PBE0@PBE run on ordered MoSe1.5Te0.5, atomically thin sheet finished: calculated Eg = 2.61 eV
PBE0@PBE run on monoclinic SiGe2N4 in P21/m, (010) slab, 4.5 Å thin film finished: calculated Eg = 2.40 eV
DFT-PBE run on CsCl-type LiAg in Pm-3m, (110) slab, 13.2 Å thin film finished: calculated Eg = 0.00 eV
PBE0 run on orthorhombic ordered Zr0.25Ti0.75O2 in Cmmm, (100) slab, 9.9 Å thin film finished: calculated Eg = 3.73 eV
hybrid DFT (HSE06) run on TiO2(B), (100) slab, 11.6 Å thin film (remark: doubtful: the cell's symmetry or starting geometry may have kept it from a lower structure) finished: calculated Eg = 3.15 eV; vs measured: TiO2 (TiO2 (B), C2/m): band gap = 3.0 eV (n-type)
hybrid DFT (HSE06) run on L12 Pd3Sn in Pm-3m, (111) surface, 9.2 Å film finished: calculated Eg = 0.00 eV
DFT-PBEsol run on monoclinic HfVS4 (hafnium vanadium sulfide) in C2/m, atomically thin sheet, 1-layer-thick film finished: calculated Eg = 0.00 eV
GW (G₀W₀@PBE) run on AlBP2 in P-4m2 finished: calculated Eg = 1.38 eV
DFT-PBEsol run on monoclinic MnRuP2 (manganese ruthenium phosphide) in P21/m finished: calculated Eg = 0.00 eV
HSE06@PBE run on Li2AlInW4O16 in C2 finished: calculated Eg = 4.70 eV
HSE06@PBE run on Hf2ZrS6 in R-3 finished: calculated Eg = 1.72 eV
DFT-PBEsol run on Sn2ZrPtS8, sheet finished: calculated Eg = 1.07 eV
PBE+SOC run on cubic ordered Si0.375Ge0.625 in P-43m finished: calculated Eg = 0.32 eV
HSEsol run on SnPbSi4Ge6 in C2 finished: calculated Eg = 0.30 eV
HSE06@PBE run on orthorhombic IrSbTe in Pca21 finished: calculated Eg = 1.13 eV
r2SCAN0 run on wurtzite InN, (11-20) slab, 5.4 Å thin film finished: calculated Eg = 2.05 eV; vs measured: bulk InN (P63mc): band gap = 0.7 eV (approximate)
hybrid DFT (HSE06) run on trigonal ordered Sc0.5Ga0.5N in P3m1 finished: calculated Eg = 3.48 eV
PBE+rVV10L run on monoclinic GeP in C2/m, atomically thin sheet, number of layers: 2 (remark: doubtful: the k-mesh, or the interpolation on it, may be too coarse) finished: calculated Eg = 0.57 eV; vs measured: bulk GeP (C2/m): band gap = 0.9 eV
HSE06@PBE run on InP, (110) film, about 10 Å thick, with Sb for the outermost P finished: calculated Eg = 0.81 eV
DFT-PBEsol run on monoclinic Ga3Al3As5P in Cm finished: calculated Eg = 1.21 eV
AM05 run on trigonal VAlBi intermetallic in P3112 finished: calculated Eg = 0.00 eV
HSE06@PBE run on monoclinic InGaAlN3 (indium gallium aluminum nitride) in Cm, (010) slab, 4.9 Å thin film finished: calculated Eg = 1.91 eV
MS2 run on monoclinic TeSe in C2, (100) slab, 22.3 Å thin film finished: calculated Eg = 0.42 eV; vs measured: bulk Se0.5Te0.5 (alloy, P3121): optical gap = 0.75 eV (approximate, nominal composition, optical absorption)
DFT-PBE run on rhombohedral K4ZnP2 (potassium zinc phosphide) in R-3m finished: calculated Eg = 0.97 eV
DFT-PBEsol run on tetragonal Zr2PtZn intermetallic in P4mm, (110) slab, 9.5 Å thin film finished: calculated Eg = 0.00 eV
optB88-vdW run on graphite (C) in P63/mmc, atomically thin sheet, number of layers: 5 finished: calculated Eg = 0.00 eV; vs measured: C (P63/mmc): band gap = 0.0 eV (film, 1 layer, electrical transport in field-effect transistors)
HSE06@PBE run on monoclinic ordered Ga0.6Al0.4P0.8As0.2 in Cm, (010) slab, 3.9 Å thin film finished: calculated Eg = 2.67 eV
WC run on LaCd4 in Fmmm finished: calculated Eg = 0.00 eV
HSE06@PBE run on AlN in P-6m2 finished: calculated Eg = 3.04 eV; vs measured: AlN (wurtzite, P63mc): band gap = 6.2 eV (300 K, direct)
HSE06@PBE run on orthorhombic Ga2Al2PN3 in Fmm2, (110) slab, 7.2 Å thin film finished: calculated Eg = 1.23 eV
HSE03 run on tetragonal SnPbSeTe in I-4m2 finished: calculated Eg = 0.20 eV
HSE06@PBE run on Y2HfSiO7 in Cm finished: calculated Eg = 6.45 eV